Calculated properties

We ran HSE on C5H9DyN2O8 (#20) (remark: 4f levels left out) and found that its computed minimum direct band gap is 6.42 eV.

We ran HSE on trigonal AcGa(PO<sub>4</sub>)<sub>2</sub> (P-3) and found that its computed minimum direct band gap is 7.54 eV, its computed band-gap energy (incl. SOC) is 7.13 eV and its computed direct band gap with SOC is 7.49 eV.

When LaRuH5 (Immm) is calculated with HSE, the computed minimum direct band gap is 2.13 eV and the computed band-gap energy (incl. SOC) is 1.55 eV.

When SrVOF5 (Pbcm) is calculated with HSE, the computed minimum direct band gap is 5.13 eV and the computed band-gap energy (incl. SOC) is 5.13 eV.

We ran GW (G0W0 from r²SCAN) on cubic CsK<sub>2</sub>Sb and found that its computed minimum direct band gap is 2.23 eV, its Z(VBM) is 0.75, its quasiparticle weight at the conduction band minimum is 0.79, its computed band-gap energy (incl. SOC) is 2.07 eV and its computed direct band gap with SOC is 2.07 eV. When it is measured, the band gap is 1.0 eV (cubic, p-type photocathode).

We ran HSE on (NH4)2VOF4 (Pna21) and found that its computed minimum direct band gap is 4.10 eV.

We ran HSE on CaSnF6 (Fm-3m) and found that its computed minimum direct band gap is 8.10 eV, its computed band-gap energy (incl. SOC) is 8.09 eV and its computed direct band gap with SOC is 8.09 eV.

We ran r²SCAN+rVV10 on triclinic C<sub>24</sub>H<sub>32</sub>CoN<sub>10</sub>O<sub>10</sub> (P-1) and found that its computed minimum direct band gap is 1.89 eV.

When trigonal CsVMoO<sub>6</sub> (P3) is calculated with HSE, the computed minimum direct band gap is 4.33 eV and the computed band-gap energy (incl. SOC) is 4.25 eV.

We ran HSE on monoclinic K<sub>3</sub>Ag<sub>2</sub>Zr<sub>4</sub>F<sub>23</sub> (P2<sub>1</sub>/c) and found that its computed minimum direct band gap is 3.16 eV.

We ran HSE on monoclinic C<sub>14</sub>H<sub>15</sub>N<sub>3</sub> (Cc) and found that its computed minimum direct band gap is 4.42 eV and its computed band-gap energy (incl. SOC) is 4.37 eV.

When MnSe (P63mc) is calculated with GW (G0W0 from r²SCAN), the computed minimum direct band gap is 3.40 eV, the computed band-gap energy (incl. SOC) is 3.35 eV, the Z(VBM) is 0.73 and the quasiparticle weight at the conduction band minimum is 0.77. In the lab, MnSe (P63mc) shows a band gap of 3.5 eV (nanostructure, optical gap).

When CaIn2Se4 (I422) is calculated with r²SCAN+rVV10, the computed minimum direct band gap is 2.21 eV.

We ran HSE on orthorhombic KMnBr<sub>3</sub> (Pnma) and found that its computed minimum direct band gap is 4.42 eV.

We ran r²SCAN+U on orthorhombic Ag<sub>2</sub>PuO<sub>4</sub> (Cmmm) and found that its computed minimum direct band gap is 0.90 eV and its computed band-gap energy (incl. SOC) is 0.88 eV.

When tetragonal La<sub>2</sub>SeF<sub>4</sub> (P4<sub>2</sub>/mnm) is calculated with HSE, the computed minimum direct band gap is 4.56 eV and the computed band-gap energy (incl. SOC) is 4.55 eV.

When monoclinic BaSn<sub>5</sub>Te<sub>6</sub> (C2/m) is calculated with r²SCAN+rVV10, the computed minimum direct band gap is 0.58 eV and the computed band-gap energy (incl. SOC) is 0.45 eV.

When orthorhombic Li<sub>2</sub>BaAsH (Cmcm) is calculated with HSE, the computed minimum direct band gap is 1.73 eV and the computed band-gap energy (incl. SOC) is 1.69 eV.

When monoclinic K<sub>2</sub>LiNbO<sub>4</sub> (P2<sub>1</sub>/c) is calculated with HSE, the computed minimum direct band gap is 5.94 eV and the computed band-gap energy (incl. SOC) is 5.94 eV.

We ran r²SCAN+U+rVV10 on monoclinic TlAgCo<sub>2</sub>Cl<sub>6</sub> (C2/c) and found that its computed minimum direct band gap is 2.56 eV and its computed band-gap energy (incl. SOC) is 2.49 eV.

When Rb2Na2CeSe4 (C2/m) is calculated with HSE, the computed minimum direct band gap is 1.94 eV, the computed band-gap energy (incl. SOC) is 1.63 eV and the computed direct band gap with SOC is 1.83 eV.

We ran HSE on rhombohedral AgSn(SO<sub>4</sub>)<sub>2</sub> (R-3) and found that its computed minimum direct band gap is 1.36 eV and its computed band-gap energy (incl. SOC) is 1.11 eV.

When monoclinic KFePt<sub>3</sub>O<sub>8</sub> (Cm) is calculated with HSE, the computed minimum direct band gap is 2.89 eV and the computed band-gap energy (incl. SOC) is 2.84 eV.

We ran HSE on Pd2OF2 (I41/amd) and found that its computed minimum direct band gap is 2.92 eV and its computed band-gap energy (incl. SOC) is 2.89 eV.